| Formula | Space group | Case | Functional | Remark | Result | lab value |
|---|---|---|---|---|---|---|
| MnPdS₂(101̄0) slab | R3̄m | 3.6 Å thick film | PBEsol | - | surface energy 0.92 J/m² | - |
| SrCu₃Ge₂(100) slab | C2/m | 14.2 Å thick film | HSE06 | - | density of states within about 0.2 eV of the Fermi level 0.224 states/eV per atom | - |
| TaB₂ | I4₁/amd | - | PET-MAD-S 1.6 (machine-learned potential) | - | elastic constant C44 189.7 GPa; Poisson's ratio (Hill average) 0.186; longitudinal speed of sound in a polycrystal 6.442 km/s; transverse speed of sound in a polycrystal 4.003 km/s; elastic Debye temperature 629.4 K | TaB2 (P6/mmm): Debye temperature 452 K (calorimetric, low temperature, acoustic modes only convention, low-temperature heat capacity) |
| LiLa₂FeO₆ | R3̄ | Au incorporated on the Fe sublattice, 1/4 substitution | r2SCAN0 | not the ground state | calculated widest gap near the Fermi level 3.388 eV; calculated gap between filled and empty levels 3.388 eV; net spin moment of the cell 9 μB; largest spin moment on one atom 2.857 μB | - |
| CsMg₂Zn₂As₃ | P4̄m2 | Ba incorporated on the Cs sublattice, 1/4 substitution | SOGGA11 | - | substitution energy -0.75 eV | - |
| Mn₄CrSe₈ | R3̄m | Ge incorporated on the Mn sublattice (site 1 of 2), 1/8 substitution | PBEsol | - | density of states within about 0.4 eV of the Fermi level 0.515 states/eV per atom; spin polarisation near the Fermi level -22.20 %; net spin moment of the cell 27.65 μB; largest spin moment on one atom 3.905 μB | - |
| MnAl | I4₁/amd | - | PBEsol+DMFT | - | largest lasting moment of a d shell in the paramagnet 2.336 μB; largest instantaneous moment of a d shell 2.842 μB | - |
| Ba₃NiGe₂O₈ | P3̄m1 | Al incorporated on the Ge sublattice, 1/4 substitution | PBEsol | - | largest spin moment on one atom 1.813 μB | - |
| Sc₂SbTe | R3̄m | Mo incorporated on the Sc sublattice, 1/14 substitution | PBEsol | - | density of states within about 0.4 eV of the Fermi level 0.533 states/eV per atom | - |
| CaBi₂ZrO₆ | R3 | neutral O vacancy defect (4-fold site), 30-site supercell, all Δμ = 0 relative to the elemental phases | LDA | doubtful: it includes the strain energy of another functional's geometry | formation energy 4.20 eV | - |
| Na₄TcO₅ | I4 | Mg incorporated on the Na sublattice, 1/12 substitution | PBEsol+DMFT | - | largest lasting moment of a d shell in the paramagnet 1.642 μB; largest instantaneous moment of a d shell 2.143 μB | - |
| Sn2TiO4 | P42/mbc | - | LDA | - | calculated widest gap near the Fermi level 0.987 eV; calculated gap between filled and empty levels 0.987 eV | optical gap 1.5 eV (roughly, the onset of the photovoltage, at an unstated temperature, by surface photovoltage spectroscopy, on a powder) |
| ZrWCoSi₂ | I4̄m2 | - | PBEsol | - | lowest optical phonon at the zone centre (negative if imaginary) 101.3 cm⁻¹ | - |
| CaAu₁₀Ag₂ | P1̄ | neutral Au on the Ag site, supercell size: 26 atoms | r²SCAN | - | mean outward shift of the defect site's first shell of neighbours 0.012 Å; largest shift of a host atom 0.029 Å | - |
| Nb₁₄VPt | P4/mmm | Ti incorporated on the Nb sublattice (site 1 of 5), 1/28 substitution | r2SCAN+SOC | - | substitution energy 0.06 eV | - |
| CaTlI3 | P21/m | sheet, 4 layers | HSE06 | - | calculated band gap 3.97 eV | - |
| ordered BaSn₀.₅Ge₀.₅ | Amm2 | - | MACE-MPA-0 (machine-learned potential) | - | shear modulus (Hill average) 15.81 GPa; Young's modulus (Hill average) 40.85 GPa; Poisson's ratio (Hill average) 0.292; longitudinal speed of sound in a polycrystal 3.196 km/s; transverse speed of sound in a polycrystal 1.732 km/s; elastic Debye temperature 173.1 K | - |
| VReMoO8 | P3m1 | - | vdW-DF2 | - | density of states within about 0.4 eV of the Fermi level 0.298 states/eV per atom; spin polarisation near the Fermi level 79.98 %; largest spin moment on one atom 1.529 μB; energy of mixing from VMo2O8 and VRe2O8 in the P-3m1 structure -11.00 meV/atom | - |
| Y₂I₃ | C2/m | Ti incorporated on the Y sublattice (9-fold site), 1/12 substitution | r2SCAN+D3(BJ) | - | lattice constant a 18.70 Å; lattice constant b 4.041 Å; lattice constant c 10.89 Å; mean distance from the doped site to its 9 nearest neighbours 3.297 Å; change in volume per atom -1.136 % | - |
| VWAl(112̄0) slab | P3m1 | 6.5 Å thick film | vdW-DF-C09 | doubtful: it includes the strain energy of another functional's geometry | surface energy 2.97 J/m² | - |
| In₂Al₄P₅As | P3m1 | Sn incorporated on the In sublattice (site 1 of 2), x_Sn = 25% | LDA | - | calculated gap between filled and empty levels 0.000 eV | - |
| Ti₂Fe₃Sb₂(112̄0) slab | R3m | 10.4 Å thick film | r2SCAN+rVV10 | doubtful: it includes the strain energy of another functional's geometry | surface energy 2.25 J/m² | - |
| PtTa2S6 | C2/m | P substituting for S (site 1 of 3), 1 in 18 | optB88-vdW | - | density of states within about 0.4 eV of the Fermi level 0.181 states/eV per atom | - |
| CuBS2 | I-42d | Fe substituting for Cu, 1 in 8 | PBEsol | - | net spin moment of the cell 3 μB; largest spin moment on one atom 2.439 μB | - |
| Co3Ag2Cu3 | Cm | neutral Cu vacancy (next to 3 Ag, 5 Co and 4 Cu), 24-atom cell, from the pure elements | HSE06 | doubtful: it includes the strain energy of another functional's geometry | formation energy 0.20 eV | - |
| Cd3ZnS3Se | Cm | (010) surface, 8.1 Å film | PBEsol | - | calculated band gap 1.90 eV | - |
| La₂Sc₂Sb₂P(100) slab | I4/mmm | 9.6 Å thick film | r²SCAN | - | density of states within about 0.2 eV of the Fermi level 1.129 states/eV per atom | - |
| CuPdAu10 | C2/m | - | EAM (force field) | - | volume 16.4 Å³ per atom | - |
| CaWO4 | I41/amd | (100) surface, 11.0 Å film | LDA | - | electron affinity 3.55 eV | - |
| NiRh2S4 | I41/amd | P substituting for S, 1 in 16 | r2SCAN+rVV10 | doubtful: it includes the strain energy of another functional's geometry | substitution energy 0.48 eV | - |
| YScSe2 | P-3m1 | - | r²SCAN | - | formation energy -1.89 eV per atom | - |
| Sr3Au4Cu2 | C2/m | neutral Cu vacancy, 27-atom cell | r²SCAN | - | density of states within about 0.4 eV of the Fermi level 0.374 states/eV per atom | - |